DFT results

Task: estimate the DFT (LDA) result for molybdenum (Mo) (-1.6% equibiaxial strain in (001)).
Answer: D(E) averaged from about 0.2 eV below to about 0.2 eV above EF 0.633 states/eV per atom, average electron speed at the Fermi level 8.100 10⁵ m/s, free-carrier plasma energy averaged over all directions 9.105 eV, Drude plasma frequency for light polarized in the basal plane 9.108 eV, Drude plasma energy ħω_p along the c axis 9.100 eV and orientation-averaged ρλ product 5.623 10⁻¹⁶ Ω m²
When Mo (Im-3m) is measured, the product of resistivity and mean free path is 6.2 10⁻¹⁶ Ω m² (film, 295 K, by Fuchs' model, Fuchs-Sondheimer fit of resistivity against thickness). When unstrained Mo (Im-3m) is measured, the plasma energy is 7.2 eV (295 K, Drude fit).

Task: estimate the DFT-PBEsol result for LiInSi (space group F-43m).
Answer: V/N 19.8 Å3/atom

Q: What does PBE+D3(BJ) give for SrGaSnH (space group P3m1) (+0.8% biaxial strain in the (0001) plane)?
A: The V/N is 22.0 Å3/atom.
Experiment gives unstrained SrGaSnH (P3m1) a volume of 22.59 Å³/atom (diffraction).

Task: estimate the DFT-PBEsol result for cooperite (platinum(II) sulfide) (-0.75% [001] uniaxial strain).
Answer: polycrystalline shear wave velocity 1.790 km s⁻¹ and θD^el 229.1 K

Q: What does HSE06@PBE give for sodium azide (NaN3) (space group R-3m)?
A: The computed Eg^dir is 5.772 eV.

Task: estimate the DFT-PBE result for rock-salt TaC (space group Fm-3m) (at 5 GPa).
Answer: V/N 10.9 Å3/atom
In the lab, TaC (Fm-3m) at ambient pressure shows a volume of 11.04 Å³/atom (diffraction).

Task: estimate the DFT-PBEsol result for beryllium (Be) (space group P63/mmc) (pressure: 2.5 GPa).
Answer: computed band gap Eg 0.00 eV
As measured, Be (P63/mmc) at ambient pressure has a band gap of 0 eV (a metal, no gap).

Task: estimate the DFT (LDA) result for gallium-I (+5.4% [010]/[001] shear strain).
Answer: computed band gap Eg 0.00 eV
In the lab, unstrained Ga (Cmce) shows a band gap of 0 eV (a metal, no gap).

Task: estimate the PET-MAD-S 1.6 (machine-learned potential) result for SiTiN2 (space group R-3m).
Answer: Voigt–Reuss–Hill shear modulus 214.0 GPa, modulus of elasticity (Hill average) 502.9 GPa, C11 553.9 GPa, C12 173.8 GPa, C13 69.16 GPa and C33 592.5 GPa

Task: estimate the PET-OMAD-S (machine-learned potential) result for rutile germanium dioxide (space group P42/mnm) (+1.5% equibiaxial strain in (100)).
Answer: strain energy per atom 5.156 meV/atom and average in-plane normal stress (+ tensile, − compressive) 5.840 GPa

Q: What does DFT-PBEsol give for 4H-zinc sulfide (space group P63mc) (P63mc starting geometry) (remark: without LO-TO splitting)?
A: The highest Γ-point phonon frequency is 338 cm⁻¹.
Experimentally, ZnS (F-43m) has a highest zone-centre phonon of 277 cm⁻¹ (Raman scattering at room temperature).

Q: What does DFT-PBE give for dibarium nitride (Ba2N) (space group R-3m) (-2.4% equibiaxial strain in (0001))?
A: The computed band gap Eg is 0.00 eV.
Measurements on unstrained Ba2N (R-3m) find a band gap of 0 eV (metallic, no gap).

Q: What does optB88-vdW give for ordered W0.5Mo0.5GeSi (space group P4/mmm)?
A: The V/N is 14.8 Å3/atom.

Q: What does DFT-PBEsol give for B2NAs (space group P-4m2) (+1.5% [110] uniaxial strain)?
A: The V/N is 9.5 Å3/atom.

Q: What does DFT-PBEsol give for HfGeS (space group P4/nmm)?
A: The lattice parameter a is 3.589 Å, the c-axis lattice parameter is 7.856 Å, the volumetric mass density is 9.296 g cm⁻³, the mean nearest-neighbor separation is 2.624 Å and the mean interatomic distance between germanium and its 8 nearest neighbouring atoms is 2.675 Å.
Experiment gives it a = 3.61, c = 7.94 Å and a density of 9.09 g/cm³ (tetragonal, X-ray density).

Q: What does PET-OMAD-S (machine-learned potential) give for distrontium germanide (Sr2Ge) (space group Pnma)?
A: The B0 is 28 GPa.

Task: estimate the DFT (LDA) result for cubic magnesium stannide (pressure: 1 GPa).
Answer: D(E) averaged from about 0.2 eV below to about 0.2 eV above EF 0.068 states/eV per atom

Q: What does DFT (LDA) give for HgMg2S3 (space group P3m1)?
A: The harmonic average of the effective mass of holes over crystal directions is 0.347 m₀.

Task: estimate the DFT (LDA) result for RbTlO2 (space group R-3m).
Answer: V/N 15.9 Å3/atom

Task: estimate the DFT-PBEsol result for B11 TiAg (space group P4/nmm) (+3% biaxial strain in the (001) plane, other dimensions held).
Answer: phonon contribution to the basal-plane electrical resistivity at 300 K 9.474 micro-ohm cm, phonon-limited resistivity along the c axis at 300 K 16.79 micro-ohm cm, electron-phonon coupling strength λ 0.149 and mean free path le of conduction electrons at 300 K 18.71 nm

Q: What does DFT-PBEsol give for VTa3N4 (space group P-6m2)?
A: The frequency of the lowest Γ-point optical mode (negative values denote imaginary frequencies) is 106.6 cm⁻¹.

Task: estimate the LAK result for KYTe2 (space group R-3m) (constrained to the KLaTe2 lattice).
Answer: harmonic average of the effective mass of holes over crystal directions 0.540 m₀

Q: What does DFT-PBEsol give for Li2PtAl (space group F-43m)?
A: The B0 is 92 GPa.

Q: What does PET-OMAD-S (machine-learned potential) give for hexagonal close-packed magnesium?
A: The V/N is 22.4 Å3/atom.
When Mg (P63/mmc) is measured, the volume is 23.24 Å³/atom (diffraction).

Q: What does DFT-PBEsol give for TaSi3C4 (space group P3m1)?
A: The C33 is 492.2 GPa, the C44 is 67.86 GPa, the Voigt-Reuss-Hill Poisson ratio ν_VRH is 0.269, the speed of sound (longitudinal, polycrystalline) is 8.023 km s⁻¹, the polycrystalline shear wave velocity is 4.513 km s⁻¹ and the θD^el is 667.5 K.

Task: estimate the PET-OMAD-S (machine-learned potential) result for ordered Zr0.75Hf0.25 (space group Pm-3m).
Answer: V/N 22.0 Å3/atom

Task: estimate the DFT-PBEsol result for B2 HfRu (space group Pm-3m).
Answer: electron-phonon coupling strength λ 0.115 and mean free path le of conduction electrons at 300 K 47.56 nm

Q: What does PET-MAD-S 1.6 (machine-learned potential) give for ScRu (space group Pm-3m) (constrained to the TiRu lattice)?
A: The B0 is 217 GPa.

Task: estimate the WC result for CaMg2As2 (space group P-3m1).
Answer: harmonic average of the effective mass of holes over crystal directions 0.236 m₀

Task: estimate the DFT-PBEsol result for TiTaNbC3 (space group I4mm).
Answer: ΔEf -0.78 eV/atom

Q: What does DFT-PBEsol give for LaIn3 (space group Pm-3m)?
A: The ΔEf is -0.53 eV/atom.
As measured, it has a formation enthalpy of -209 kJ/mol (AuCu3 type, 298 K, calorimetry).

Q: What does DFT-r2SCAN give for Pt2Si (space group I4/mmm) (+3% biaxial strain in the (001) plane, other dimensions held)?
A: The ρλ perpendicular to the c-axis is 17.05 10⁻¹⁶ Ω m², the ρλ figure of merit for c-axis transport is 6.657 10⁻¹⁶ Ω m², the strain energy per atom is 43.39 meV/atom and the average in-plane normal stress (+ tensile, − compressive) is 13.74 GPa.